DFT results

tetragonal NaSnP (space group P4/nmm, No. 129), constrained to the NaZnP lattice by HSE06 => calculated bandgap energy 0.00 eV [expt.: unstrained NaSnP (P63mc): optical gap 0.95 eV (from a Tauc plot for an indirect gap, at an unstated temperature, by diffuse reflectance)]
orthorhombic HfGeO$_4$ (space group Cmmm, No. 65) by GW (G0W0@PBE) => calculated bandgap energy 3.03 eV
rock-salt InN by GGA-PBEsol (remark: doubtful: so small a gap may close between the k-points) => calculated bandgap energy 0.04 eV [expt.: InN (P63mc): band gap 0.7 eV (300 K, direct)]
tetragonal SrAl$_2$ZrO$_6$ (space group P4/mmm, No. 123) by PBE0@PBE => calculated bandgap energy 4.35 eV
WSTe (space group P63mc) by r²SCAN+D3(BJ) => calculated bandgap energy 0.73 eV
orthorhombic NaCd (space group Pmmn, No. 59), uniaxially strained by +2.4% along [100] by WC => calculated bandgap energy 0.00 eV
monoclinic ordered Mg$_{0.6}$Zn$_{0.4}$O (space group C2/m, No. 12) by GGA-PBE => calculated bandgap energy 2.37 eV
C, 2D sheet, +1% equibiaxial in-plane strain by HSE06 => calculated bandgap energy 0.00 eV